Q: What does DFT-PBEsol give for SrLa$_2$SnO$_6$ (strontium lanthanum tin oxide) (P2$_1$/c) (external pressure of 1.5 GPa)?
A: The volume per atom is 15.2 Å³/atom.

Task: estimate the DFT-r2SCAN result for sigma-Ta$_2$Al (external pressure of 2.5 GPa).
Answer: volume per atom 16.8 Å³/atom

Task: estimate the PET-OMAD-S (machine-learned potential) result for Hf$_5$ZrN$_6$ (hafnium zirconium nitride) (C2/m) (biaxially strained by -3% in the (001) plane).
Answer: volume per atom 11.1 Å³/atom

Q: What does PET-OMAD-S (machine-learned potential) give for ordered AlP$_{0.5}$As$_{0.5}$ (R3m) (external pressure of 8 GPa)?
A: The volume per atom is 19.8 Å³/atom.

Q: What does DFT-r2SCAN give for Mg3CuO4 (Pm-3m)?
A: The volume per atom is 9.2 Å³/atom.

Q: What does DFT-PBEsol give for TaWO$_5$ (tantalum tungsten oxide) (Amm2) (biaxially strained by +3% in the (100) plane)?
A: The volume per atom is 14.3 Å³/atom.

Q: What does MEAM (force field) give for Fe2Mn (I4/mmm) (-1.5% uniaxial strain along [110])?
A: The volume per atom is 12.0 Å³/atom.

Q: What does PET-MAD-S 1.6 (machine-learned potential) give for Sc$_2$InN$_3$ (scandium indium nitride) (I4/mmm)?
A: The volume per atom is 11.8 Å³/atom.

Q: What does PET-OMat-S (machine-learned potential) give for ordered PtSi$_{0.25}$Ge$_{0.75}$ (Pm)?
A: The volume per atom is 18.4 Å³/atom.

Task: estimate the EAM (force field) result for FeCo$_2$Ni$_4$Au intermetallic (Pmm2) (biaxially strained by -2% in the (100) plane).
Answer: volume per atom 11.6 Å³/atom

Task: estimate the PET-MAD-S 1.6 (machine-learned potential) result for SnPb$_9$Si$_6$ (tin lead silicide) (P3m1).
Answer: volume per atom 32.4 Å³/atom

Task: estimate the SevenNet-0+D3(BJ) (machine-learned potential) result for BiLaO$_3$ (bismuth lanthanum oxide) (Pmm2).
Answer: volume per atom 18.2 Å³/atom

Task: estimate the DFT-PBEsol result for Ru$_2$Ni intermetallic (C2/m) (biaxially strained by -1% in the (001) plane).
Answer: volume per atom 12.3 Å³/atom

Task: estimate the TPSS result for δ-vanadium nitride.
Answer: volume per atom 8.7 Å³/atom
Experimentally, VN (Fm-3m) has a volume of 8.77 Å³/atom (diffraction).

Q: What does MACE-MPA-0 (machine-learned potential) give for HfSnO$_4$ (hafnium tin oxide) (P$\bar{4}$m2)?
A: The volume per atom is 11.5 Å³/atom.

Task: estimate the DFT-PBEsol result for YAl$_3$O$_6$ (yttrium aluminum oxide) (R3).
Answer: volume per atom 9.6 Å³/atom

Task: estimate the rigid-ion Morse (force field) result for titanium dioxide (TiO$_2$) (P3$_2$21).
Answer: volume per atom 19.2 Å³/atom
In experiments on TiO2 (P42/mnm), the volume is 10.41 Å³/atom (diffraction).

Q: What does DFT-PBE give for Co2Cu2AlGaAs2 (Pm) (+2.4% biaxial strain in the (100) plane)?
A: The volume per atom is 14.4 Å³/atom.

Q: What does DFT-r2SCAN give for In5P2As3 (R3m)?
A: The volume per atom is 27.4 Å³/atom.

Q: What does DFT-r2SCAN give for GeSi7C8 (P3m1) (+1% uniaxial strain along [0001])?
A: The volume per atom is 10.6 Å³/atom.

Q: What does PET-MAD-S 1.6 (machine-learned potential) give for LiZnF$_3$ (lithium zinc fluoride) (Pm$\bar{3}$m)?
A: The volume per atom is 9.0 Å³/atom.

Q: What does rVV10 give for TaWO4 (P-6m2) (-1.5% biaxial strain in the (0001) plane)?
A: The volume per atom is 11.9 Å³/atom.

Q: What does PBE+D3(BJ) give for Pt$_3$TeSe$_5$ (Cm) (biaxially strained by +0.8% in the (010) plane)?
A: The volume per atom is 20.7 Å³/atom.

Q: What does PBE+D3(BJ) give for FeTaS4 (P-6m2)?
A: The volume per atom is 17.3 Å³/atom.